Computed values

HSE06 hybrid DFT gives LiCa4B3N6 (Im-3m, #229) a calculated band gap of 3.34 eV.

DFT (PBEsol) predicts that CdHg3SSe2Te (Cm) has a calculated band gap of 0.00 eV.

DFT (PBEsol) gives Mn5NiSn2N2 (I4/mmm, #139) (remark: doubtful) a calculated band gap of 0.00 eV.

HSE06 hybrid DFT gives Mo4CuGa (I422, #97) a calculated band gap of 0.00 eV.

DD-RSH-CAM gives alpha-cristobalite SiO2 (ε_biax = +0.5% in the (001) plane) a calculated band gap of 10.82 eV. Measurements on unstrained SiO2 (phase not stated) find a band gap of 9.0 eV (indirect).

TASK predicts that CaIn2TiO6 (R3, #146) (at p = 3 GPa) has a calculated band gap of 4.08 eV.

r2SCAN+D3(BJ) predicts that Ba2ScO3Cl (P4/nmm) has a calculated band gap of 3.94 eV.

HSE06 hybrid DFT gives spinel CdIn2O4 (Fd-3m, #227) (+1% uniaxial strain parallel to [001]) a calculated band gap of 2.52 eV.

rVV10 gives MgS (F-43m, #216) a calculated band gap of 3.29 eV.

HISS predicts that SeO2 (P42/mbc) (+2.25% shear strain between [110] and [001]) has a calculated band gap of 5.86 eV.

HSE06 hybrid DFT predicts that ordered Sc0.25In0.5Al0.25N (Amm2, #38) (at p = 5 GPa) has a calculated band gap of 2.47 eV.

DD-PBE0 predicts that CaSnSe3 (Pnma, #62) has a calculated band gap of 0.73 eV.

DFT-LDA gives YBi3O4Se2 (Amm2, #38) (ε_biax = +0.5% in the (001) plane) a calculated band gap of 1.24 eV.

GLLB-SC predicts that AgCuGa2O4 (P-6m2, #187) (ε_biax = -3.6% in the (0001) plane) has a calculated band gap of 1.43 eV.

HSE06 hybrid DFT predicts that SrPdO3 (Cmcm, #63) has a calculated band gap of 2.12 eV.

DFT (PBEsol) predicts that ordered Mg0.2Hg0.8S0.8Se0.2 (R3m, #160) ((0001)-plane biaxial strain: +1.6%, cell clamped out of plane) has a calculated band gap of 0.00 eV.

HSE06 hybrid DFT gives NbFe4Au (F-43m, #216) a calculated band gap of 0.00 eV.

DFT (PBEsol) gives Cu2HgSiSeTe3 (Cm, #8) (-3.6% uniaxial strain parallel to [100]) (remark: doubtful: the gap is so narrow that the bands may be crossed or inverted) a calculated band gap of 0.06 eV.

HSE12s gives SrSnC (P4/nmm, #129) (in the unit cell of SrSnN) a calculated band gap of 0.00 eV.

r2SCAN meta-GGA predicts that ordered Mg0.5Cd0.5CuO2 (R3m, #160) has a calculated band gap of 0.00 eV.

MN12-SX gives ordered Cs0.5K0.5BeBr3 (Cm, #8) ((100)-plane biaxial strain: +1.5%, cell clamped out of plane) a calculated band gap of 4.67 eV.

DFT-LDA predicts that Rb2P5N (Fmmm, #69) has a calculated band gap of 0.30 eV.

HSE06 hybrid DFT predicts that SrCu2SiS3Se (P1) has a calculated band gap of 2.62 eV.

SCAN gives Sc2GeTe (R-3m) a calculated band gap of 0.00 eV.

DFT (PBEsol) predicts that ferroelectric LiNbO3 (ε_biax = -0.5% in the (11-20) plane) has a calculated band gap of 3.50 eV. In experiments on unstrained LiNbO3 (trigonal, R3c), the band gap is 4.0 eV.

DD-r2SCANH gives Na3ClBr2 (P-3m1, #164) a calculated band gap of 7.41 eV.

r2SCAN0 predicts that BiSI (P3m1, #156) has a calculated band gap of 3.33 eV. In the lab, BiSI (Pnma) shows a band gap of 1.63 eV (band-edge photoluminescence peak at room temperature).

HSE06 hybrid DFT predicts that Nb7Ge (Pm-3) has a calculated band gap of 0.00 eV.

r2SCAN meta-GGA gives BaCF (C2/m, #12) (ε_biax = +1.2% in the (001) plane) a calculated band gap of 3.55 eV.

HSE06 hybrid DFT gives Li2TiF6 (Fm-3m) a calculated band gap of 7.21 eV.

BEEF-vdW gives Fe3MnB2 (Fmm2) a calculated band gap of 0.00 eV.

r2SCAN meta-GGA gives BeZn2STe2 (P63mc, #186) a calculated band gap of 1.01 eV.